Calculations on orthorhombic ZrSi₃O₈ in Cmmm, #65 with PBEsol yield a Debye temperature (elastic) of 908.5 K.
With PBE, we obtain for tetragonal ordered In₀.₇₅Ga₀.₂₅As₀.₅Sb₀.₅ in P4̄m2, #115 (ε_biax = -0.75% in the (001) plane) an atomic volume of 31.2 Å3/atom.
Calculations on tetragonal HfZrTiSiO₈ in I4̄m2, #119 (ε_biax = -1% in the (110) plane) with PBE yield a direction-averaged hole mass mh (harmonic mean) of 4.748 m0, an energy difference ΔE with respect to the unstrained lattice of 2.312 meV atom⁻¹ and a mean in-plane stress (negative in compression) of -2.969 GPa.
Calculations on monoclinic ordered TiVSi₁.₅Sn₀.₅ in Pm, #6 with PET-OMat-S (machine-learned potential) yield an atomic volume of 15.5 Å3/atom.
With r²SCAN, we obtain for TiCu in R-3m (remark: doubtful: it includes the strain energy of another functional's geometry) a ΔHf of 0.16 eV per atom. Experimentally, TiCu (P4/nmm) has a formation enthalpy of -19.2 kJ/mol, or -0.0995 eV/atom (powder, high-temperature calorimetry).
With SevenNet-0 (machine-learned potential), we obtain for tetragonal RuCuAl₂ in P4/mmm, #123 a Hill-averaged shear modulus GH of 29.58 GPa, an E_VRH of 83.86 GPa, an elastic tensor component C11 of 215.3 GPa, an elastic tensor component C12 of 129.9 GPa, an elastic tensor component C13 of 149.4 GPa and an elastic tensor component C33 of 252.9 GPa.
Calculations on monoclinic TaW₆ in C2/m, #12 (ε_biax = -3.6% in the (001) plane) with PBEsol (remark: doubtful: the k-mesh, or the interpolation on it, may be too coarse) yield a DOS near EF (about ±0.2 eV) of 0.404 states/eV per atom.
With SevenNet-l3i5 (machine-learned potential), we obtain for hexagonal ordered Ni₂Ge₁.₅Si₁.₅ in P6̄m2, #187 (remark: without LO-TO splitting) a maximum zone-center phonon frequency (no LO-TO splitting) of 321 1/cm.
Calculations on AlGaN2 in P3m1 with BLYP yield an atomic volume of 11.6 Å3/atom.
Calculations on monoclinic ScIn₃Al₂N₆ in Cm, #8 with PBEsol yield an atomic volume of 13.5 Å3/atom.
Calculations on rhombohedral TaV₂MoO₆ in R3, #146 (-0.5% uniaxial strain parallel to [0001]) with PBE yield an average strain perpendicular to the loading direction of 0.218 %.
Calculations on CdI2-type anhydrous magnesium chloride (ε_biax = +0.5% in the (0001) plane) with r²SCAN+D3(BJ) yield a lowest optical-branch frequency at the BZ center (negative for an imaginary mode) of 162.8 1/cm.
With PBEsol, we obtain for spinel nickel cobalt sulphide (-1.5% uniaxial strain parallel to [001]) an atomic volume of 13.8 Å3/atom.
Calculations on tetragonal ordered Ba₀.₅Sr₀.₅TiO₃ in P4/mmm, #123 (pressurized to 6 GPa) with PBE yield a volume change of -3.318 %.
With PBE, we obtain for monoclinic Si₈C₇Ge in Pm, #6 (+2.25% uniaxial strain parallel to [001]) a longest C bond length in the first coordination shell of 2.030 Å and an average strain perpendicular to the loading direction of -0.420 %.
With PBEsol, we obtain for trigonal GaB₃As₂Sb₂ in P3m1, #156 an atomic volume of 17.9 Å3/atom.
With GFN1-xTB (tight binding), we obtain for Ga2AlAs3 in Cm (-1% uniaxial strain along [100]) an atomic volume of 23.1 Å3/atom.
Calculations on YFeO3 in Pm-3m with PBE+U yield a maximum atom-resolved spin moment of 4.258 μB.
Calculations on trigonal YGe₂InTe₅ in P3m1, #156 with rev-vdW-DF2 yield a computed minimum direct band gap of 0.682 eV.
Calculations on hexagonal trivanadium tetrasulfide in P6₃/m, #176 (-0.8% uniaxial strain parallel to [112̄0]) with CHGNet 0.3.0 (machine-learned potential) yield an atomic volume of 16.6 Å3/atom. In experiments on unstrained V3S4 (P63/m), the volume is 16.91 Å³/atom (170 K, diffraction).
With MACE-MPA-0 (machine-learned potential), we obtain for orthorhombic Ni₂GaSb in Pmn2₁, #31 (-1.2% uniaxial strain parallel to [001]) an energy difference ΔE with respect to the unstrained lattice of 0.225 meV atom⁻¹ and an applied uniaxial stress (σ > 0 for tension) of -0.367 GPa.
With PBE, we obtain for LaYCr2O6 in R3 (at 7.5 GPa) a net magnetization of 0.00 μB per atom.
Calculations on cubic TiAg in Pm3̄m, #221 with PBE yield a ΔHf of 0.12 eV per atom. When TiAg (P4/nmm) is measured, the formation enthalpy is -3.199 kJ/mol, or -0.01658 eV/atom (powder, direct synthesis calorimetry).
Calculations on diamond cubic Si in Fd-3m with PBE yield an atomic volume of 20.5 Å3/atom. Measurements on it find a volume of 20.02 Å³/atom (298 K, diffraction).
With PBEsol, we obtain for monoclinic MoV₃Se₈ in C2/m, #12 (ε_biax = -2.4% in the (001) plane) a longest Se bond length in the first coordination shell of 2.484 Å and an εzz (z normal to the (001) plane) of 0.978 %.
With rVV10, we obtain for WMo3S12 in Pm a ρ_calc of 3.571 g/cm^3, a mean distance to the closest neighbouring atom of 2.213 Å, a unit-cell parameter a of 6.041 Å, a b lattice parameter of 4.472 Å, a c lattice constant of 14.74 Å and a conventional-cell β of 90.11 degrees.
With PET-OMAD-S (machine-learned potential), we obtain for monoclinic ordered In₀.₅Al₀.₅N in Cm, #8 (ε_biax = +1.2% in the (100) plane) an energy difference ΔE with respect to the unstrained lattice of 3.662 meV atom⁻¹ and a mean in-plane stress (negative in compression) of 3.751 GPa.
Calculations on rhombohedral ordered Sc₀.₈Al₀.₂N in R3̄m, #166 with PBEsol yield a lowest optical-branch frequency at the BZ center (negative for an imaginary mode) of 127.4 1/cm.
With r²SCAN, we obtain for monoclinic hafnium(IV) silicate in P2₁/m, #11 a direction-averaged hole mass mh (harmonic mean) of 2.350 m0.
With PBEsol, we obtain for tetragonal ordered Zr₀.₅Hf₀.₅N in P4/mmm, #123 (same cell size and shape as ZrTiN₂) a bulk modulus K of 385 GPa.
Calculations on cubic Ba₂ZrSnO₆ in Fm3̄m, #225 (pressurized to 8 GPa) with mBJ yield a computed band gap of 5.67 eV. Experimentally, BaZr0.5Sn0.5O3 (alloy, Pm-3m) at ambient pressure has a band gap of 4.2 eV (UV-vis diffuse reflectance at room temperature).
With PET-OMat-S (machine-learned potential), we obtain for triclinic sodium manganese(III) oxide in P1̄, #2 (-3.6% equibiaxial strain in (001), other strain components zero) an energy difference ΔE with respect to the unstrained lattice of 27.01 meV atom⁻¹ and a mean in-plane stress (negative in compression) of -11.56 GPa.